Mg2ScSn in P4/mmm, no. 123, at 6 gigapascals / HISS (remark: without LO-TO splitting) / top optical phonon: 316 cm-1
AlCaN3Sr2 in P4/mmm, no. 123 / BEEF-vdW (remark: without LO-TO splitting) / top optical phonon: 937 cm-1
gray Se, +3.38% shear, axes [0001] and [1-100] / r2SCAN+D3(BJ) (remark: without LO-TO splitting) / top optical phonon: 234 cm-1; vs measured: unstrained Se (trigonal, P3121): highest zone-centre phonon = 237 cm⁻¹ (A1 Raman)
Li2O in Fm-3m, +1.5% uniaxial strain along [001] / r2SCAN meta-GGA (remark: without LO-TO splitting) / top optical phonon: 547 cm-1; vs measured: unstrained Li2O (antifluorite, Fm-3m): highest zone-centre phonon = 520 cm⁻¹ (powder, Raman spectroscopy)
YCrF6 in R-3, -4.5% biaxial strain in the (0001) plane, other dimensions held / HSE06 hybrid DFT (remark: without LO-TO splitting) / top optical phonon: 636 cm-1
SiO2 in P21/c / PET-OMat-S+D3(BJ) (machine-learned potential) (remark: without LO-TO splitting) / top optical phonon: 1189 cm-1; vs measured: SiO2 (P42/mnm): highest zone-centre phonon = 966.2 cm⁻¹ (Raman)
K2O6OsSr in Fm-3m, no. 225 / r2SCAN+D3(BJ) (remark: without LO-TO splitting) / top optical phonon: 873 cm-1
InGaSeTe in P3m1, -1.5% biaxial strain in the (0001) plane / rVV10 (remark: without LO-TO splitting) / top optical phonon: 242 cm-1